First-principles data

orthorhombic Br3H2ITl2 (Fmm2, orthorhombic) / rVV10 / excess enthalpy over a mechanical mixture of I4/mcm TlHBr2 and I4/mcm TlHI2 4.946 meV atom⁻¹
trigonal Cd2N2Zr (P-3m1, trigonal) / DFT-LDA / average volume per atom 14.1 Å³ per atom
half-Heusler GeNiTi / DFT-LDA / average volume per atom 14.2 Å³ per atom
monoclinic Br3Hg3N (Pm, monoclinic) / HSE06 hybrid DFT (remark: without LO-TO splitting) / highest optical phonon frequency at Γ 550 1/cm
orthorhombic indium monosulfide (InS) (Pnnm, orthorhombic), biaxially strained by -0.5% in the (100) plane / DFT (PBEsol) / strain energy E_s 0.221 meV atom⁻¹ / mean in-plane stress (negative in compression) -0.305 GPa
Sr4Se2BrCl3 (Cm), on the lattice of Sr4Te2BrCl3 / DFT (PBEsol) / softest optical mode frequency at q = 0 (negative if unstable) 51.40 1/cm / ε_∞ (isotropic average) 3.801 / n_avg (long-wavelength limit, mean over directions) 1.950
WAlO4 (Cmmm), +1% biaxial strain in the (001) plane / DFT (PBEsol) / density of electronic states g(E) within roughly 0.2 eV on either side of the Fermi level 0.222 states/eV per atom / strain energy E_s 3.132 meV atom⁻¹ / mean in-plane stress (negative in compression) 4.979 GPa
monoclinic Al2AsIn2N3 (C2, monoclinic) / PET-OMAD-S (machine-learned potential) / formation energy from the elements -0.47 eV/atom
tetragonal AuGaNi2 (P4/mmm, tetragonal), biaxially strained by -1.2% in the (001) plane / r2SCAN meta-GGA / density of electronic states g(E) within roughly 0.2 eV on either side of the Fermi level 0.472 states/eV per atom / Fermi-surface average of v_F 2.034 10⁵ m/s / strain energy E_s 2.306 meV atom⁻¹ / mean in-plane stress (negative in compression) -2.387 GPa
tetragonal silver gallium diselenide (AgGaSe2) (P-4m2, tetragonal) / r2SCANh / computed lowest direct band-gap energy E_dir 0.913 eV [experiment: AgGaSe2 (I-42d): band gap = 1.8 eV (powder, optical band gap)]
V3FeO6 (R3) / DFT (PBEsol) (remark: doubtful: it relaxed to a cell whose proportions differ from the given one's by over 8%) / formation energy from the elements -2.14 eV/atom
tetragonal CaCuRuSi2 (I-4m2, tetragonal) / r2SCAN meta-GGA / mass per unit volume 5.316 g cm⁻³ / mean nearest-neighbour distance 2.524 angstrom / length of lattice vector a 4.011 angstrom / c lattice constant 10.13 angstrom / average Ru-site bond length (4 nearest neighbors) 2.380 angstrom
triclinic AlMgSeTe3Tl (P1, triclinic) / TM / hole effective mass m_h* harmonically averaged over directions 0.254 m₀
fluorite-type Al2Cu / r2SCAN meta-GGA / mass per unit volume 4.145 g cm⁻³ / mean nearest-neighbour distance 2.482 angstrom / length of lattice vector a 5.732 angstrom / shortest distance between copper and a neighbouring atom 2.482 angstrom [experiment: Al2Cu (θ, I4/mcm): density = 4.36 g/cm³]
monoclinic C2LiO2 (C2/m, monoclinic) / DD-PBE0 / computed bandgap 5.35 eV
orthorhombic Al4CoCuTi4 (Amm2, orthorhombic) / HSE06 hybrid DFT / bulk modulus K 130 GPa
orthorhombic ordered YSc0.5In0.5N2 (Pmmm, orthorhombic), at p = 10 GPa / r2SCAN meta-GGA / maximum distance from In to its first-shell neighbors 2.406 angstrom / volumetric change -4.930 %
cubic Ba2O6SnTi (Fm-3m, cubic) / DFT-LDA / average volume per atom 12.9 Å³ per atom
tetragonal NiRu5 (P4/mmm, tetragonal), at the lattice parameters of Fe5Ni / PBEsol+DMFT / largest persistent d-electron local moment in the paramagnet 0.138 μ_B / max. d-shell μ_inst 1.556 μ_B / quasiparticle mass enhancement 1.241
rhombohedral ordered GaP0.6As0.2Sb0.2 (R3m, rhombohedral) / AM05 (remark: doubtful: it includes the strain energy of another functional's geometry) / formation energy from the elements -0.29 eV/atom
tetragonal calcium orthostannate (Ca2SnO4) (I4/mmm, tetragonal) / optPBE-vdW / average volume per atom 14.2 Å³ per atom [experiment: Ca2SnO4 (Pbam): volume = 13.02 Å³/atom (diffraction)]
PbLaAgSeTe2 (Cmcm) / DFT-LDA (remark: doubtful: it includes the strain energy of another functional's geometry) / formation energy from the elements -0.81 eV/atom
trigonal ordered Mg0.25Zn0.75Te (P3m1, trigonal) / DFT (PBEsol) / computed lowest direct band-gap energy E_dir 1.278 eV [experiment: Mg0.25Zn0.75Te (alloy, F-43m): band gap = 2.4 eV (UV-vis-NIR transmittance)]
B2PAs (P-4m2), +1.5% biaxial strain in the (100) plane / HSE06 hybrid DFT / average volume per atom 12.9 Å³ per atom